Crystal & Space group & lab value & Method & Volume per atom [Å³/atom] \\
\hline
orthorhombic Cu$_2$GeSe$_3$ (copper germanium selenide) & Cmc2$_1$, No. 36 & Cu2GeSe3 (Cc): volume = 21.48 Å³/atom (293 K, diffraction) & r2SCAN & 21.6 \\
SnHg3S4 & I-42m & - & HSE06 & 27.9 \\
BaAg2Ge2 & Fmmm & BaAg2Ge2 (I4/mmm): volume = 22.42 Å³/atom (diffraction) & r2SCAN & 23.0 \\
AgCu2Al4 & Fmm2 & - & PBEsol & 14.6 \\
orthorhombic Zn$_3$HgSTe$_3$ & Amm2, No. 38 & - & HSE06 & 28.1 \\
ScNbRuRh & F-43m & - & SevenNet-0 (machine-learned potential) & 16.5 \\
tetragonal Zr$_4$VIrGa$_2$ intermetallic & I4/mmm, No. 139 & - & r2SCAN & 18.3 \\
monoclinic W$_2$TaS$_4$Se$_2$ & Cm, No. 8 & - & rev-vdW-DF2 & 19.2 \\
orthorhombic calcium chromium nickel phosphide CaCrNiP$_2$ & F222, No. 22 & - & PBEsol & 14.8 \\
rock-salt aluminium phosphide & Fm$\bar{3}$m, No. 225 & - & GFN1-xTB (tight binding) & 17.3 \\
orthorhombic Ag$_3$GaAl$_2$ intermetallic & Pmmn, No. 59 & - & PBEsol & 16.2 \\
monoclinic CuAu$_3$In$_5$Sn$_3$ intermetallic & Cm, No. 8 & - & MACE-MPA-0 (machine-learned potential) & 24.6 \\